Computed values

Crystal & Space group & Case & Theory & Remark & Highest zone-center phonon [cm⁻¹] & expt. \\
\hline
wurtzite MgO & P63mc & +0.75% biaxial strain in the (0001) plane & PBE & without LO-TO splitting & 517 & unstrained MgO (rocksalt, Fm-3m): highest zone-centre phonon = 396 cm⁻¹ (single crystal, 300 K, infrared spectroscopic ellipsometry) \\
Ru$_3$Sb & #221 & - & PBEsol & without LO-TO splitting & 213 & - \\
3R-tungsten disulfide & #160 & (0001)-plane biaxial strain: -4.5%, cell clamped out of plane & PBE+D3(BJ) & without LO-TO splitting & 451 & WS2 (P63/mmc): highest zone-centre phonon = 438 cm⁻¹ (at 300 K, by infrared reflectance, on a pressed pellet) \\
HfVP2 & Imm2 & - & MACE-MPA-0 (machine-learned potential) & without LO-TO splitting & 347 & - \\
magnesium selenide & #186 & - & MACE-MPA-0+D3(BJ) (machine-learned potential) & without LO-TO splitting & 330 & - \\
Mo$_2$CoNiP$_2$ & #189 & - & SevenNet-0 (machine-learned potential) & without LO-TO splitting & 344 & - \\
AgPt$_2$BiO$_4$ & #139 & - & MACE-MPA-0 (machine-learned potential) & without LO-TO splitting & 579 & - \\
GeSn4S5 & I4/mmm & - & SevenNet-l3i5 (machine-learned potential) & without LO-TO splitting & 218 & - \\
LiBeAs & #129 & - & PBEsol+D3(BJ) & without LO-TO splitting & 586 & - \\
HfMoZrNbO8 & P2 & - & CHGNet 0.3.0 (machine-learned potential) & without LO-TO splitting & 727 & - \\
magnesium zirconate & #161 & - & PBE & without LO-TO splitting & 716 & - \\
SrLaZnSbO$_6$ & #216 & - & PBE & doubtful; without LO-TO splitting & 749 & - \\
carbon dioxide & #152 & - & PBEsol & without LO-TO splitting & 1178 & CO2 (alpha-CO2 (cubic), Pa-3): highest zone-centre phonon = 2344 cm⁻¹ (film, 65 K, infrared transmission spectroscopy) \\
Zr4ZnAlC2 & P-6m2 & - & PET-OMat-S (machine-learned potential) & without LO-TO splitting & 557 & - \\
rock-salt indium arsenide & - & (111)-plane biaxial strain: +1.6%, cell clamped out of plane & r2SCAN & without LO-TO splitting & 101 & unstrained InAs (F-43m): highest zone-centre phonon = 221.8 cm⁻¹ (polycrystal, 295 K, micro-Raman) \\
ruthenium ditelluride & #205 & - & PBE & without LO-TO splitting & 219 & highest zone-centre phonon = 247 cm⁻¹ (single crystal, 80 K, far-infrared reflectance peak) \\